DFT results

compound & space group & system & method & remark & result & experimental value \\
\hline
B$_{2}$NP & P3m1 & +0.5% [1-100] uniaxial strain & MACE-MPA-0 (machine-learned potential) & - & average volume per atom 9 Å³ per atom & - \\
PdCo$_{3}$ & Fm-3m & - & PBEsol & - & D$_{calc}$ 9.968 g/cm3; mean distance to the closest neighbouring atom 2.484 Å; length of lattice vector a 5.736 Å; ⟨d⟩ from the Co site to its 8 NNs 2.484 Å & - \\
CdGa$_{2}$Te$_{4}$ & I-4 & in the unit cell of CdIn$_{2}$Te$_{4}$ & PBE & doubtful & direction-averaged optical dielectric constant 9.830; long-wavelength refractive index n$_{∞}$ averaged over polarisation directions 3.135 & unstrained CdGa2Te4 (I-4): refractive index 3 (spectroscopic ellipsometry) \\
BiAlO3 & R-3c & - & MACE-MPA-0 (machine-learned potential) & - & formation energy per atom -2.2 eV atom⁻¹ & - \\
YGa$_{2}$N$_{3}$ & P3m1 & - & AM05 & - & computed direct band gap 1.282 eV & - \\
SiO$_{2}$ & Ima2 & - & GLLB-SC & - & computed band gap 10.3 eV & SiO2 (hexagonal, P3121): band gap 8.9 eV (direct) \\
SbVAs2Br2 & #187 & - & LAK & - & computed band gap 0.0 eV & - \\
InAs & - & (110) plane strained biaxially by +0.75% & GFN1-xTB (tight binding) & - & average volume per atom 28 Å³ per atom & unstrained InAs (F-43m): volume 27.79 Å³/atom (diffraction) \\
Ga$_{2}$Al$_{2}$PAs$_{3}$ & P-4m2 & (001) plane strained biaxially by -0.5% & r2SCAN & - & average electron effective mass 0.33 mₑ & - \\
Ga$_{2}$Se$_{2}$Te & R3m & in the unit cell of Sb$_{2}$Se$_{2}$Te & rev-vdW-DF2 & doubtful & D(E) averaged from about 0.2 eV below to about 0.2 eV above E$_{F}$ 0.438 states/eV per atom & - \\
cubic SrHfO3 & Pm-3m & at 8 GPa & WC & - & average electron effective mass 0.46 mₑ & - \\
Sn2C5Si & R3m & - & rVV10 & doubtful: it includes the strain energy of another functional's geometry & formation energy per atom 1.1 eV atom⁻¹ & - \\
Pb$_{2}$ZrHfO$_{6}$ & Amm2 & - & SevenNet-l3i5 (machine-learned potential) & - & average volume per atom 15 Å³ per atom & - \\
PbZnSSe & P3m1 & - & PBEsol & doubtful & direction-averaged optical dielectric constant 8.518; long-wavelength refractive index n$_{∞}$ averaged over polarisation directions 2.918 & - \\
Al$_{3}$InN$_{4}$ & Cm & -0.75% [010] uniaxial strain & PET-OMat-S (machine-learned potential) & - & energy relative to the unstrained structure 0.552 meV atom⁻¹; stress along the uniaxial loading direction (positive for tension) -2.014 GPa & - \\
NiCu$_{2}$Al$_{3}$ & Fmm2 & - & SevenNet-l3i5 (machine-learned potential) & doubtful: it relaxed to a cell whose proportions differ from the given one's by over 8% & lowest ω$_{opt}$(Γ) (< 0 if imaginary) 34.02 cm^-1 & - \\
RuCoSi$_{2}$ & P4/mmm & at 6 gigapascals & LDA & - & computed band gap 0.0 eV & - \\
Sn$_{3}$Si & P-4m2 & uniaxially strained by +1.6% along [110], zero transverse strain & MS2 & - & computed band gap 0.0 eV & - \\
InAlN2 & P3m1 & at 6 GPa & HSE06 & - & computed direct band gap 2.093 eV & Al0.5In0.5N (alloy, wurtzite, P63mc): optical gap 2.56 eV (film, sputtered on sapphire, degenerate n-type 10^20-10^21 cm-3, Burstein-Moss shifted) \\
Pt$_{2}$PdRuSi$_{4}$ & Pm & - & PBE & - & D$_{calc}$ 9.905 g/cm3; mean distance to the closest neighbouring atom 2.432 Å; length of lattice vector a 5.514 Å; b 3.511 Å; c-axis lattice parameter 6.148 Å; angle between the a and c axes of the conventional cell 90.53 deg & - \\
β-Sn & - & - & PBE & - & D(E) averaged from about 0.2 eV below to about 0.2 eV above E$_{F}$ 0.506 states/eV per atom; mean magnitude of the group velocity on the Fermi surface 12.40 10⁵ m/s & - \\
L12-ordered Fe$_{3}$Pt & - & - & PBEsol & - & average volume per atom 13 Å³ per atom & volume 12.97 Å³/atom (diffraction) \\
SrAl2TiO6 & P4/mmm & - & r2SCAN & - & D$_{calc}$ 4.830 g/cm3; mean distance to the closest neighbouring atom 1.960 Å; length of lattice vector a 3.665 Å; c-axis lattice parameter 7.307 Å; ⟨d⟩ from the Ti site to its 12 NNs 2.475 Å & - \\
Ti3MoS7Se & P3m1 & - & WC & - & computed band gap 0.0 eV & - \\